Calculated properties

According to RPBE, rhombohedral InGaO3 (space group #155) (+1.2% isotropic strain within the (0001) plane) has a volume of 12.3 Å³ per atom. Experiment gives unstrained InGaO3 (P63/mmc) a volume of 11.42 Å³/atom (diffraction).
At the LDA level, rhombohedral In2Sb2Se3Te3 (space group #160) shows a volume of 27.6 Å³ per atom.
According to PBE, hexagonal MnFe2Co (space group #187) (remark: doubtful) has a volume of 10.6 Å³ per atom.
According to PBE, tetragonal TaVO5 (space group #107) (at 4 GPa) has a volume of 16.7 Å³ per atom. As measured, TaVO5 (Pnma) at ambient pressure has a volume of 16.19 Å³/atom (diffraction).
According to LDA, monoclinic MoTiNiAl6 (space group #3) (at 7.5 GPa) has a volume of 13.8 Å³ per atom.
At the LDA level, monoclinic SnGeSeTe (space group #6) shows a volume of 26.3 Å³ per atom.
According to MACE-MPA-0 (machine-learned potential), orthorhombic Hf3TiN2 (space group #38) has a volume of 14.8 Å³ per atom.
According to WC, Ag2PbO2 (space group C2/c) (-1% uniaxial strain along [100]) has a volume of 17.2 Å³ per atom. In the lab, unstrained Ag2PbO2 (C2/c) shows a volume of 17.34 Å³/atom (diffraction).
At the PET-OMat-S (machine-learned potential) level, tetragonal CrSeO6 (space group #99) shows a volume of 15.2 Å³ per atom.
According to LDA, rhombohedral HfZrCN (space group #160) (-2.25% isotropic strain within the (0001) plane) has a volume of 11.5 Å³ per atom.
At the MACE-MPA-0 (machine-learned potential) level, trigonal In2Al4NSb5 (space group #156) (at 4.5 GPa) shows a volume of 26.4 Å³ per atom.
At the PBEsol level, cubic CoPdZnIn (space group #216) (at 4 GPa) shows a volume of 14.2 Å³ per atom.